With PBEsol, we obtain for CaCH<sub>2</sub>O<sub>3</sub>Cl (space group C2/m) (-2% (001) biaxial strain) a lattice parameter a of 9.578 Å, a lattice parameter b of 7.112 Å, a lattice constant c of 6.866 Å, a ρ<sub>calc</sub> of 2.526 g/cm³, a mean distance to the closest neighbouring atom of 1.402 Å and a minimum first-shell distance around O of 1.002 Å. When CaCH2O3Cl (C2/m) is measured, b = 7.38 Å (single crystal, 297 K, single-crystal X-ray diffraction, on the paper's own axes). With PBEsol, we obtain for TiNbGeSi<sub>3</sub> (space group C2) (-0.5% [100] uniaxial strain) a lattice parameter a of 4.800 Å, a lattice parameter b of 8.337 Å, a lattice constant c of 4.943 Å, a ρ<sub>calc</sub> of 5.710 g/cm³, a mean distance to the closest neighbouring atom of 2.555 Å and a minimum first-shell distance around Si of 2.538 Å. Calculations on Mn<sub>3</sub>Co<sub>4</sub> (space group R-3m) (-1% (0001) biaxial strain) with LDA yield a lattice parameter a of 2.369 Å, a lattice constant c of 41.55 Å, a ρ<sub>calc</sub> of 9.881 g/cm³, a mean distance to the closest neighbouring atom of 2.369 Å, a minimum first-shell distance around Co of 2.369 Å and a largest Co–ligand distance in the first coordination shell of 2.437 Å. With PBEsol, we obtain for Co<sub>4</sub>GeSi (space group Pmc2<sub>1</sub>) (non-spin-polarized) a lattice parameter a of 3.715 Å, a lattice parameter b of 7.096 Å, a lattice constant c of 4.887 Å, a ρ<sub>calc</sub> of 8.672 g/cm³ and a mean distance to the closest neighbouring atom of 2.313 Å.